{"compound": "V2Ag2C", "space_group": "R-3m", "method": "r2SCAN meta-GGA", "theoretical VBM–CBM gap [eV]": 0.00}
{"compound": "Hf3Nb5Ru4", "space_group": "I4/mmm", "system": "+1% uniaxial strain along [001]", "method": "r2SCAN meta-GGA", "theoretical VBM–CBM gap [eV]": 0.00}
{"compound": "trigonal potassium bismuth disulfide", "space_group": "P-3m1", "method": "DSH", "theoretical VBM–CBM gap [eV]": 2.12, "experimental value": "KBiS2 (R-3m): band gap 1.55 eV (powder, diffuse reflectance)"}
{"compound": "cubic HfCo2Ga", "space_group": "Fm-3m", "system": "-3% uniaxial strain along [111]", "method": "AM05", "theoretical VBM–CBM gap [eV]": 0.00}
{"compound": "tetragonal Sn4CGe3", "space_group": "P-4m2", "method": "HSE12", "theoretical VBM–CBM gap [eV]": 0.00}
{"compound": "stibnite-type bismuth sulphide", "method": "DSH", "theoretical VBM–CBM gap [eV]": 2.01, "experimental value": "band gap 1.3 eV (direct)"}
{"compound": "monoclinic Bi2P2Te4IBr3", "space_group": "Cm", "method": "evGW@r²SCAN", "theoretical VBM–CBM gap [eV]": 1.08}
{"compound": "tetragonal PbFe2S4", "space_group": "I4/m", "method": "GW (G₀W₀@r²SCAN)", "theoretical VBM–CBM gap [eV]": 1.30}
{"compound": "orthorhombic TaCo2", "space_group": "Cmmm", "method": "HSE06 hybrid DFT", "theoretical VBM–CBM gap [eV]": 0.00}
{"compound": "B19 TiPt", "space_group": "Pmma", "system": "+4.5% uniaxial strain along [001]", "method": "DFT (PBEsol)", "theoretical VBM–CBM gap [eV]": 0.00}
{"compound": "tetragonal CdZnGeSe4", "space_group": "I-4", "system": "+2.4% uniaxial strain along [100]", "method": "optB88-vdW", "theoretical VBM–CBM gap [eV]": 0.80}
{"compound": "orthorhombic TiMo2B4", "space_group": "Immm", "method": "HSEsol", "theoretical VBM–CBM gap [eV]": 0.00}